Calculated properties

BaSnHf2O6 (Pmm2, #25) by SevenNet-l3i5 (machine-learned potential) → softest optical mode frequency at q = 0 (negative if unstable) 18.96 1/cm
In6GaBi (P4/mmm), -3% biaxial strain in the (100) plane by r2SCAN meta-GGA (remark: doubtful) → energy relative to the unstrained structure 1.557 meV per atom
In4BSb2As3 (R3m, #160) by PET-OMAD-S (machine-learned potential) (remark: without LO-TO splitting) → highest optical phonon frequency at Γ 537 1/cm
MnCo2Si (Fm-3m), on the lattice of MnRh2Si by r2SCAN meta-GGA → net magnetization 1.29 μB per atom; vs measured: unstrained MnCo2Si (Fm-3m): saturation moment per atom 1.225 μB
In3GaAl2P6 (C222, #21) by HSE06 hybrid DFT → calculated min. direct gap 2.283 eV
Mn2CoGa3 (P4/mmm, #123) by PET-OMat-S (machine-learned potential) → heat of formation -0.18 eV/atom
alpha-elemental tin (Fd-3m, #227), strained +3% in shear between [001] and [110] by rev-vdW-DF2 → electronic DOS in a window of about ±0.2 eV centered on the Fermi energy 0.094 states/eV per atom, energy relative to the unstrained structure 1.998 meV per atom, shear stress component 0.640 GPa
NbPd6Cu (Amm2, #38), (010)-plane biaxial strain: +3%, cell clamped out of plane by r2SCAN meta-GGA (remark: doubtful) → energy relative to the unstrained structure 32.36 meV per atom
Nb5W4 (I4/mmm, #139) by r2SCAN meta-GGA → calculated band gap 0.00 eV
ScB4P5 (I-4, #82) by PET-MAD-S 1.6+D3(BJ) (machine-learned potential) → elastic constant C44 50.86 GPa, polycrystalline Poisson's ratio ν (Hill average) 0.331, longitudinal sound velocity vl (polycrystalline) 7.917 km s⁻¹, transverse sound velocity vt of the polycrystalline aggregate 3.978 km s⁻¹, Debye temperature from elastic constants 554.1 K
Co2Cu3 (R-3m, #166) by r2SCAN meta-GGA → electronic DOS in a window of about ±0.2 eV centered on the Fermi energy 0.459 states/eV per atom, spin polarization around the Fermi energy -40.15 %, isotropic shear modulus μ (Hill approximation) 71.63 GPa, VRH Young's modulus 190.0 GPa, elastic constant C11 316.3 GPa, elastic constant C12 135.6 GPa
RbAgF6 (R-3, #148) by PBEsol+D3(BJ) (remark: doubtful) → conduction-band effective mass 5.83 m_e
Rb2VSeCl5 (I4mm) by r2SCAN meta-GGA → calculated min. direct gap 0.878 eV
Al (Ia-3) by DFT (PBEsol) → atomic volume 23.1 Å^3/atom; vs measured: Al (Fm-3m): volume 16.41 Å³/atom (diffraction)
Pb2CdSnTe4 (Cccm, #66) by PET-OMat-S (machine-learned potential) → heat of formation -0.35 eV/atom
BaSrCa4O6 (C2/m, #12) by DFT (PBEsol) → heat of formation -2.88 eV/atom
K2TaRuO6 (Fm-3m, #225) by DFT (PBEsol) (remark: not the ground state; doubtful) → longitudinal sound velocity vl (polycrystalline) 7.539 km s⁻¹, transverse sound velocity vt of the polycrystalline aggregate 4.394 km s⁻¹, Debye temperature from elastic constants 632.5 K
TaNbSe8 (P422, #89) by TPSS (remark: doubtful: it includes the strain energy of another functional's geometry) → heat of formation -0.55 eV/atom
FeCo8 (I4/mmm, #139) by DFT (PBEsol) → electronic DOS in a window of about ±0.2 eV centered on the Fermi energy 1.044 states/eV per atom, spin polarization around the Fermi energy -68.83 %, isotropic shear modulus μ (Hill approximation) 109.8 GPa, VRH Young's modulus 285.7 GPa, elastic constant C11 414.1 GPa, elastic constant C12 106.9 GPa
Sc6AlGaO (P4/nmm, #129) by HSE03+SOC (remark: doubtful: it includes the strain energy of another functional's geometry) → E − E(F-43m ordering) 0.160 meV per atom
SiCl2F3I (Cmce, #64), at 0.5 gigapascals by rVV10 → calculated min. direct gap 2.148 eV
GeC2N2Se2 (P-1, #2) by r2SCAN+rVV10 → atomic volume 20.3 Å^3/atom
Sr2ZrTiO6 (P4/mmm, #123) by DFT-LDA → calculated min. direct gap 2.036 eV
HfZr (P-6m2) by SevenNet-l3i5 (machine-learned potential) → softest optical mode frequency at q = 0 (negative if unstable) 64.38 1/cm